Calculated properties

Compound	Space group	Case	Method	Remark	Result	measured
magnesium zinc sulfide MgZn2S3	Imm2, orthorhombic	-	r2SCAN	-	formation enthalpy -1.21 eV per atom	-
lithium iron fluoride LiFeF6	R-3, rhombohedral	-	LAK	-	total magnetic moment per atom 0.38 μB per atom	-
Hg2MgSTe2	Cm, monoclinic	-	PET-MAD-S 1.6 (machine-learned potential)	-	formation enthalpy -0.53 eV per atom	-
yttrium sulfide Y2S	P6_3mc, hexagonal	-	SevenNet-l3i5 (machine-learned potential)	-	V/N 25.3 Å3/atom	-
Al4N3As	Pmm2, orthorhombic	-	HSE12s	-	calculated bandgap energy 0.00 eV	-
sodium copper silver chloride Na2CuAg3Cl6	C2, monoclinic	-3.6% biaxial strain in the (100) plane, other dimensions held	PBEsol	-	calculated bandgap energy 1.04 eV	-
AuGeBi	P3m1, trigonal	-	r2SCAN	-	formation enthalpy 0.13 eV per atom	-
cobalt silver telluride CoAgTe4	P2/m, monoclinic	at 1.5 GPa	r2SCAN	-	softest optical mode frequency at q = 0 (negative if unstable) 61.79 cm-1	-
TeSe2	C2/m, monoclinic	+2% uniaxial strain along [001]	HSE06+D3(BJ)	-	calculated minimum direct energy gap 0.652 eV; ΔE vs. the undeformed cell 1.809 meV per atom; uniaxial normal stress (compression negative) 1.197 GPa	-
BaVO2H	P4/mmm, tetragonal	-	BLYP	-	formation enthalpy -2.14 eV per atom	-
ZrSnNi4	F-43m	at 2.5 GPa	PET-OMat-S (machine-learned potential)	-	softest optical mode frequency at q = 0 (negative if unstable) 37.15 cm-1	-
zircon-type HfSiO4	-	+2% biaxial strain in the (001) plane	PBEsol	-	V/N 11.1 Å3/atom	unstrained HfSiO4 (I41/amd): volume 10.73 Å³/atom (diffraction)
Cr-Co compound CrCo4	I4/m, tetragonal	-	PBEsol	doubtful	elastic stiffness coefficient c13 175.4 GPa; elastic stiffness coefficient c33 345.1 GPa; elastic stiffness coefficient c44 192.9 GPa; largest atomic spin magnetic moment 1.067 μB; ν_VRH 0.252; longitudinal sound speed in the polycrystalline material 6.595 km/s	-
indium gallium aluminum phosphide In3Ga3AlP7	R3m, rhombohedral	-	PBEsol	doubtful	static dielectric constant 13.1	-
Ag-Ni compound AgNi5	Pmmm, orthorhombic	on the lattice of AgCu5	MACE-MPA-0 (machine-learned potential)	without LO-TO splitting	top zone-centre optical mode 220 cm-1	-
lanthanum yttrium selenide LaY3Se6	Fdd2, orthorhombic	-	HSE06	-	theoretical density 4.806 g cm⁻³; mean nearest-neighbour distance 2.856 Å; unit-cell edge length a 8.270 Å; lattice constant b 11.65 Å; c-axis lattice parameter 25.23 Å; average distance from La to its 6 nearest neighbors 2.983 Å	-
SrCa2Cd3Se6	C2	-	MS-B86bl	-	directionally averaged hole effective mass (harmonic mean) 0.570 m0	-
PbSi6C2Ge5	R3m, rhombohedral	-	PBEsol	-	elastic stiffness coefficient c33 201.6 GPa; elastic stiffness coefficient c44 48.91 GPa; ν_VRH 0.242; longitudinal sound speed in the polycrystalline material 5.803 km/s; polycrystalline shear wave velocity 3.385 km/s; Debye temperature (elastic) 417.5 K	-
Sn3Ge2Si	Imm2, orthorhombic	-	PBEsol	-	V/N 27.8 Å3/atom	-
calcium gold silicide CaAuSi	P4/nmm, tetragonal	on the lattice of CaRhSi	PBEsol	-	phonon resistivity ρ_ph perpendicular to c at T = 300 K 35.90 μΩ-cm; phonon-limited electrical resistivity ρ_c at 300 K 80.44 μΩ-cm; electron-phonon coupling parameter 0.420; electron MFP at 300 K 4.476 nm	-
Ti-Ni compound TiNi2	Fd-3m, cubic	-	PET-OMAD-S (machine-learned potential)	without LO-TO splitting	top zone-centre optical mode 416 cm-1	-
AlB2P3	P3m1, trigonal	at 4 GPa	PBEsol	without LO-TO splitting	top zone-centre optical mode 760 cm-1	-
MgCu2S2Se	I-4m2, tetragonal	-	PET-MAD-S 1.6 (machine-learned potential)	-	elastic stiffness coefficient c44 21.71 GPa; ν_VRH 0.388; longitudinal sound speed in the polycrystalline material 4.823 km/s; polycrystalline shear wave velocity 2.066 km/s; Debye temperature (elastic) 256.2 K	-
hafnium germanide HfGe2	Fddd, orthorhombic	-	r2SCAN	without LO-TO splitting	top zone-centre optical mode 241 cm-1	-